Calculated properties

With DFT (LDA), we obtain for Cu<sub>3</sub>Sn in P6<sub>3</sub>/mmc (-2% biaxial strain parallel to (0001)) an average volume per atom of 13 Å³ per atom. In experiments on unstrained Cu3Sn (Cmcm), the volume is 14.27 Å³/atom (293 K, diffraction). Calculations on MnW<sub>5</sub>Si<sub>2</sub> in P-4m2 with DFT (r2SCAN) yield an average volume per atom of 14 Å³ per atom. With MEAM (force field), we obtain for Fe<sub>4</sub>CoNi in P2/m a Γ-point frequency of the computational cell's topmost phonon branch of 295.0 cm-1. With PET-OMat-S (machine-learned potential), we obtain for V2TaSn in Cmcm (-1.5% biaxial strain in the (001) plane) a min. optical phonon freq. at Γ (imag. as negative) of 86.32 cm-1. Calculations on TiPdNiGa in F-43m (on the lattice of TiPdNiAl) with MACE-MPA-0 (machine-learned potential) yield a min. optical phonon freq. at Γ (imag. as negative) of 109.4 cm-1. With rVV10, we obtain for hexagonal Sb<sub>2</sub>Te (ε_[1-100] = -0.8%, uniaxial) (remark: without LO-TO splitting) a highest-frequency Γ mode without LO–TO splitting of 163 cm-1. As measured, Sb2Te (P-3m1) has a highest zone-centre phonon of 162 cm⁻¹ (film, Raman at room temperature). Calculations on LaAg<sub>2</sub> in I4/mmm with DFT-PBEsol yield a C<sub>13</sub> of 69.35 GPa, a C<sub>33</sub> of 105.6 GPa, a C<sub>44</sub> of 29.65 GPa, a polarization-averaged intraband plasma energy of 4.735 eV, an ω<sub>p</sub> (basal plane) of 5.059 eV and a Drude ħω_p (c-axis component) of 4.009 eV. With MS-PBEl, we obtain for TaO in P4/nmm a DOS within ~0.2 eV of E<sub>F</sub> of 0.608 states/eV per atom and a mean carrier speed at the Fermi energy of 4.227 10⁵ m/s.